Computed values

With r2SCAN, we obtain for YPdRuO₅ (#55) a formation energy of -1.8 eV per atom.
With r2SCAN, we obtain for Al3CO2 (P21/c) a formation energy of -1.9 eV per atom.
Calculations on NpPd₂Sb (#62) with r2SCAN+rVV10 (remark: the magnetic order is undecided) yield a largest atomic moment of 3.62 μB, a magnetisation of 0.58 T, a size of the spin polarisation at Fermi level of 23 % and a lead of parallel spins over the best other order of 2 meV per magnetic atom.
With r2SCAN, we obtain for MnCoSn (#63) a volume of 15 Å³ per atom.
Calculations on Y₂Re₂O₇ (#227) with r2SCAN yield a net magnetic moment of 0.0 μB per atom.
Calculations on MgZrS3 (R-3) with r2SCAN yield a volume of 21 Å³ per atom.
When ZnO (P63mc) is measured, the cohesive energy is 174 kcal/mol (four-coordinate structure). When ZnO (hexagonal (6mm), P63mc) is measured, the density is 5.68 g/cm³ (single crystal). Calculations on ZnO (#132) with r2SCAN yield a density of 4.94 g/cm³ and a cohesive energy of 3.37 eV/atom.
With r2SCAN+U, we obtain for FeTi₅O₁₂ (#22) a formation energy of -2.9 eV per atom.
Calculations on GdBi₃O₆ (#121) with r2SCAN+rVV10 yield a formation energy of -2.0 eV per atom.
Calculations on CuInO (#147) with r2SCAN yield a volume of 14 Å³ per atom.
With r2SCAN, we obtain for the (211) surface of Bi2RuO6 (P-1) a surface energy of 0.8 J/m².
Calculations on GaRuO₃ (#14) with r2SCAN yield a density of 7.21 g/cm³, an energy above competing phases of 95 meV/atom, a cohesive energy of 5.02 eV/atom and a states at Fermi level of 0.16 per eV per atom.
Calculations on TaV2In (Fm-3m) with r2SCAN yield a volume of 17 Å³ per atom.
With r2SCAN, we obtain for BaZrN₂ (#129) a formation energy of -1.5 eV per atom.
Calculations on ZrTi₂Fe₂Rh₃Sn₃ (#44) with r2SCAN yield a shear modulus of 61 GPa and a Young's modulus of 161 GPa.
With r2SCAN+rVV10, we obtain for ZnIn₂SnSb₄ (#82) a formation energy of -0.1 eV per atom.
With PBEsol, we obtain for a (0001) slab of Ti₂Cr₂AlC₃ MAX phase a surface energy of 2.4 J/m².
Calculations on a (101̄3) slab of Ta₂NbMn₃ (#164) (non-spin-polarized) with r2SCAN yield a work function of 4.3 eV.
Calculations on NbMo₂O₆ (#7) with r2SCAN+U yield a density of 5.93 g/cm³ and an energy above competing phases of 9 meV/atom.
Calculations on BiFe2SbO6 (Cmc21) with HSE06 yield a mean altermagnetic splitting in HSE06 of 0.018 eV.
With r2SCAN, we obtain for the (211) surface of SrI2 (Fm-3m) a surface energy of 0.2 J/m².
With r2SCAN, we obtain for ScVRh₂ (#225) a bulk modulus of 169 GPa.
With r2SCAN, we obtain for ZrAu₂Al₂ (#57) a volume of 18 Å³ per atom.
With r2SCAN, we obtain for Ag₁₀W₃O₁₄ (#3) a shear modulus of 26 GPa and a Young's modulus of 70 GPa.
With r2SCAN, we obtain for U₂NiIr₃ (#194) a volume of 17 Å³ per atom.
With r2SCAN+U, we obtain for MgMnScO₄ (#160) (remark: the magnetic order is undecided) a net magnetic moment of 0.2 μB per atom.
Calculations on Mg₂GaWN₄ (#2) (non-spin-polarized) with r2SCAN yield a calculated band gap of 0.6 eV.
With r2SCAN, we obtain for Cd₂Sc₂O₅ (#74) a density of 5.57 g/cm³, an energy above competing phases of 39 meV/atom and a cohesive energy of 5.37 eV/atom.
Calculations on FeTi(BO3)2 (R-3) with r2SCAN+U yield a formation energy of -2.6 eV per atom.
Calculations on Al₂Si (#74) with r2SCAN yield a volume of 17 Å³ per atom.
Experiment gives SiO2 (P42/mnm) an optical gap of 8.75 eV (single crystal, 290 K, optical absorption threshold). With r2SCAN, we obtain for SiO₂ (#61) a calculated least direct gap of 6.87 eV.
Calculations on AgCu2PO4 (P2/c) with r2SCAN+rVV10 yield a volume of 13 Å³ per atom.